DFT results

Zr2NTe (P4/mmm) | DFT (PBE) | computed energy band gap 0.00 eV
Sr2MnCu2O5 (Cmmm) | PBE+U | E_form -1.99 eV per atom
beta-BiI (C2/m) | rev-vdW-DF2 | electron effective mass 0.16 m_e; vs measured: electron mass = 0.15 m_e (2.6e+18 carriers per cm³, in the basal plane, Shubnikov-de Haas cyclotron mass)
InGa2As2Sb (I-4m2), +2.4% shear strain between [110] and [001] | DFT-LDA | computed energy band gap 0.00 eV
In2AlN3 (Immm) | DFT-LDA (remark: doubtful) | electron effective mass 0.25 m_e
YLuAl2O6 (P-3m1), under uniaxial strain of +3.6% in the [0001] direction | HSE06@PBE | computed E_g^dir 5.730 eV
In3NSb2 (I-4m2) | DFT (PBE) | computed energy band gap 0.00 eV
α-quartz silicon dioxide, biaxial ε_∥ = -2%, (0001) plane | PET-OMat-S (machine-learned potential) | strain energy 3.302 meV per atom | average in-plane normal stress (+ tensile, − compressive) -2.004 GPa
CdCrSe2 (R3m), +1% uniaxial strain along [11-20] | SevenNet-0 (machine-learned potential) | volume per atom 27.2 Å³/atom
RuNiAl2 (P4/mmm) | DFT-LDA | E_form -0.70 eV per atom
Sn5SiGe6 (P3m1), biaxial ε_∥ = -1%, (11-20) plane | DFT-LDA (remark: doubtful) | strain energy 1.985 meV per atom
antimony(III) sulfide, free-standing 2D crystal | DFT-LDA | computed energy band gap 0.62 eV
BaSrHf2O6 (P4/mmm), +2.4% shear deformation between [110] and [001] | DFT (r2SCAN) (remark: doubtful) | direction-averaged hole mass m_h (harmonic mean) 1.258 m_e
KLaZrNbO6 (F-43m) | DFT (r2SCAN) | electronic density of states near the Fermi level (within about 0.2 eV) 0.249 states/eV per atom
ScNbSi4 (I4/mmm) | DFT (PBEsol) | E_form -0.25 eV per atom
Tb2Mn3Ge5 (Ibam) | DFT (PBE) | lattice parameter along the a axis 9.752 Å | lattice parameter b 12.38 Å | unit-cell edge length c 5.651 Å
YInN2 (P4/mmm) | PET-MAD-S 1.6 (machine-learned potential) | E_form -0.96 eV per atom
TaMoN2Br2 (P-6m2) | DFT-LDA (remark: doubtful: it includes the strain energy of another functional's geometry) | E_form -0.35 eV per atom
HfMoSe2Te2, sheet | DFT (PBE) | E_form -0.61 eV per atom
Hf5CN4 (R-3m) | DFT (PBE) | volume per atom 11.8 Å³/atom
AgAl (P-6m2), biaxial ε_∥ = -1.6%, (0001) plane | DFT-LDA | electronic density of states near the Fermi level (within about 0.2 eV) 0.229 states/eV per atom | average band velocity magnitude at E_F 9.811 10⁵ m/s | average in-plane normal stress (+ tensile, − compressive) -2.866 GPa
AlVO2Se2 (P-6m2), at 6 GPa | LDA+U (remark: doubtful) | spin polarization near E_F -22.73 %
CrFeN2 (P-4m2), cell parameters taken from VFeN2 | DFT (PBEsol) | average nearest-neighbor distance ⟨d_NN⟩ 1.856 Å | mean Cr-site bond distance (CN = 4) 1.864 Å
GaB3N2P2 (Pmm2) | PBE+D3(BJ) | volume per atom 13.6 Å³/atom
ZnMnTe2 (Pmmm), biaxial ε_∥ = +0.75%, (010) plane | DFT (PBE) | electronic density of states near the Fermi level (within about 0.4 eV) 0.287 states/eV per atom | largest local spin magnetic moment μ_spin 4.014 μ_B
lutetium orthotantalate (Cmmm) | DFT (PBEsol) | volume per atom 12.8 Å³/atom; vs measured: LuTaO4 (P2/c): volume = 11.92 Å³/atom (diffraction)
ReCoCuPb (F-43m), cell parameters taken from MnCoCuPb | DFT (PBE) | average nearest-neighbor distance ⟨d_NN⟩ 2.697 Å | mean Re-site bond distance (CN = 8) 2.697 Å
chromium diantimonide (Pnn2) | DFT (PBE) | electronic density of states near the Fermi level (within about 0.4 eV) 0.328 states/eV per atom | largest local spin magnetic moment μ_spin 2.320 μ_B; vs measured: CrSb2 (marcasite/loellingite type, Pnnm): ordered moment = 1.94 μB (for Cr, 4 K, neutron diffraction)
cadmium thiogallate (CdGa2S4), under uniaxial strain of -3% in the [100] direction | PET-MAD-S 1.6 (machine-learned potential) | strain energy 2.581 meV per atom | σ_uniaxial (tensile > 0) -1.138 GPa
PbSnO2 (P4mm), biaxial ε_∥ = +1.2%, (001) plane | DFT-LDA | volume per atom 17.7 Å³/atom
Hf4S3Se3Te2 (Pm) | PBE+D3(BJ) | mean Hf-site bond distance (CN = 6) 2.670 Å
elemental silver, under uniaxial strain of +1.5% in the [110] direction | EAM (force field) | strain energy 1.107 meV per atom | σ_uniaxial (tensile > 0) 1.328 GPa